Computed values

Task: estimate the SevenNet-l3i5 (machine-learned potential) result for BaSrCuO3 (Imm2).
Answer: volume 16.3 Å³/atom

Q: What does DFT-LDA give for InB2AlN4 (P-4m2)?
A: The mean electron mass is 0.48 m_e.

Q: What does DFT (PBEsol) give for Cd4HgS5 (Cm)?
A: The volume is 24.9 Å³/atom.

Q: What does DFT (PBE) give for SrCaSn2O6 (P4/mmm) (remark: doubtful: it includes the strain energy of another functional's geometry)?
A: The energy of formation is -2.11 eV/atom.

Task: estimate the WC result for body-centered cubic Au.
Answer: density of states within about 0.2 eV of the Fermi level 0.281 states/eV per atom and mean Fermi velocity 14.09 10⁵ m/s

Q: What does HSEsol give for YScSi2O7 (C2) (-0.8% equibiaxial strain in (100))?
A: The computed band gap is 6.69 eV.

Q: What does HSE06@PBE give for GeSiO4 (Cmmm) (ε_biax = +1% in the (100) plane, all other strains zero)?
A: The computed smallest direct gap is 4.298 eV.

Q: What does PBE+D3(BJ) give for WSSe (R3m) (on the lattice of ReSSe)?
A: The computed smallest direct gap is 1.966 eV.
As measured, WSSe (alloy, P63/mmc) has an optical gap of 1.77 eV (1 layer, micro-photoluminescence peak).

Task: estimate the optB86b-vdW result for ReVS4 (P-3m1).
Answer: net moment 0.09 μB/atom

Q: What does DFT (PBE) give for Bi2FeAlO6 (P4/mmm)?
A: The density of states within about 0.2 eV of the Fermi level is 0.323 states/eV per atom and the spin polarisation near the Fermi level is -58.29 %.

Q: What does DFT (PBEsol) give for InGaAlSb3 (P3m1)?
A: The bulk modulus is 49 GPa.

Q: What does HSE06@PBE give for B4 ZnO?
A: The computed smallest direct gap is 2.680 eV.
In the lab, it shows a band gap of 3.4 eV (wurtzite, 300 K).

Task: estimate the WC result for cubic perovskite PbTiO3 (Pmmm initial structure) (remark: doubtful: it includes the strain energy of another functional's geometry).
Answer: energy of formation -2.37 eV/atom
In experiments on PbTiO3 (macedonite, P4mm), the formation enthalpy is -1198.7 kJ/mol (298.15 K).

Q: What does r2SCAN meta-GGA give for MnFe2Pt (P-6m2) (remark: doubtful)?
A: The volume is 13.8 Å³/atom.

Task: estimate the DFT (PBE) result for Zr2Fe3Ge (P63/mmc) ([0001] axis strained uniaxially by +2%).
Answer: lattice constant a 4.993 Å, lattice constant c 8.355 Å, density 7.780 g/cm³, mean distance to the nearest neighbour 2.611 Å, shortest distance from Fe to its first shell of neighbours 2.414 Å and longest distance from Fe to its first shell of neighbours 2.991 Å
Measurements on unstrained Zr2Fe3Ge (MgZn2 type, P63/mmc) find a = 5.02, c = 8.169 Å.

Task: estimate the rigid-ion Morse (force field) result for Al2O3 (R-3).
Answer: elastic Debye temperature 890.7 K
Experiment gives Al2O3 (phase not stated) a Debye temperature of 930 K (calorimetric).

Q: What does PET-OMat-S (machine-learned potential) give for MnGa2SnO6 (P-6m2)?
A: The volume is 12.0 Å³/atom.

Q: What does DFT (PBE) give for HfZr2TaN4 (P3m1) (-0.5% biaxial strain in the (0001) plane)?
A: The volume is 11.5 Å³/atom.

Task: estimate the MACE-MPA-0 (machine-learned potential) result for Sn9Si3O16 (C222) (remark: without LO-TO splitting).
Answer: top optical phonon 648 cm-1

Q: What does GW (G0W0 from PBE) give for SnSi4C5 (P3m1) (-2.4% equibiaxial strain in (0001))?
A: The computed smallest direct gap is 2.902 eV.

Q: What does r2SCAN meta-GGA give for Ga2AlP3 (C222) (-3% equibiaxial strain in (010))?
A: The computed smallest direct gap is 1.726 eV.

Q: What does SevenNet-0 (machine-learned potential) give for L10 PtNi (P4/mmm) (at 16 GPa) (remark: without LO-TO splitting)?
A: The top optical phonon is 235 cm-1.

Task: estimate the DFT (PBE) result for K2BaSi4 (Ima2) ([010] axis strained uniaxially by +2.4%).
Answer: longest distance from Si to its first shell of neighbours 2.471 Å and mean transverse strain -0.807 %

Task: estimate the r2SCAN meta-GGA result for FeIrNi2 (Pmm2) (at 12 GPa).
Answer: net moment 1.25 μB/atom

Task: estimate the DFT (PBEsol) result for Pb2ZrTiO6 (I4/m).
Answer: lowest optical phonon at the zone centre (negative if imaginary) -72.90 cm⁻¹, mean electronic relative permittivity 7.588, long-wavelength refractive index (mean over directions) 2.755 and birefringence (extraordinary less ordinary index) 0.022
In experiments on PbZr0.5Ti0.5O3 (alloy, P4mm), the refractive index is 2.54 (film, ellipsometry at 633 nm). In experiments on PbZr0.5Ti0.5O3 (perovskite, P4mm), the electronic permittivity is 5.64 (film, spectroscopic ellipsometry).

Task: estimate the DFT (PBEsol) result for a 2D sheet of Bi2SSeTe (strained -0.75% along both in-plane axes).
Answer: energy relative to the unstrained cell 1.120 meV/atom and mean in-plane stress, positive in tension -0.644 N/m

Task: estimate the PBE+D3(BJ) result for NaLaSn2O6 (Pmm2) (remark: doubtful: it includes the strain energy of another functional's geometry).
Answer: energy of formation -2.16 eV/atom

Task: estimate the MACE-MPA-0+D3(BJ) (machine-learned potential) result for TiSnS4 (P3m1).
Answer: volume 20.6 Å³/atom

Task: estimate the PET-OMAD-S (machine-learned potential) result for Mg4SSeTe2 (Pm) (at 0.5 GPa).
Answer: volume 28.2 Å³/atom

Task: estimate the DFT-LDA result for CdCl2-type NiCl2.
Answer: volume 18.0 Å³/atom
Measurements on it find a volume of 20.31 Å³/atom (diffraction).

Task: estimate the r2SCAN meta-GGA result for VWSi4 (Cmmm) ([100] axis strained uniaxially by -1%).
Answer: longest distance from V to its first shell of neighbours 2.591 Å and mean transverse strain 0.121 %

Q: What does DFT (PBE) give for Lu3ZrS4 (Pm-3m) (remark: doubtful)?
A: The density of states within about 0.2 eV of the Fermi level is 0.586 states/eV per atom.